First-principles data

[r2SCAN+U+rVV10] Tl2ZnMnBr6 (I4): mean atomic volume = 28.4 Å^3/atom
[r²SCAN] Pd2PtSi (Fmmm): mean atomic volume = 14.5 Å^3/atom
[r2SCAN+U] langbeinite-type K2Be3Mn2F12: mean atomic volume = 13.6 Å^3/atom [expt.: volume 13.46 Å³/atom (293 K, diffraction)]
[r²SCAN] La2Co12Si7 (P-6): mean atomic volume = 13.0 Å^3/atom
[r2SCAN+rVV10] TbTeI (Pmmn): mean atomic volume = 38.2 Å^3/atom
[r2SCAN+rVV10] La3GeI3 (I4132): mean atomic volume = 36.1 Å^3/atom [expt.: volume 35.75 Å³/atom (diffraction)]
[r2SCAN+rVV10] Cs2Pu3Br8 (C2/m): mean atomic volume = 39.0 Å^3/atom
[r²SCAN] LaScIr (Pnma): mean atomic volume = 23.6 Å^3/atom
[r²SCAN] Ni6Ga2B (Fm-3m): mean atomic volume = 10.7 Å^3/atom
[r²SCAN] KH2Cl3 (C2/c): mean atomic volume = 22.5 Å^3/atom
[r²SCAN] Mn2Ru (P63/mmc): mean atomic volume = 12.8 Å^3/atom
[r²SCAN] Ba4Au3 (R-3m): mean atomic volume = 36.3 Å^3/atom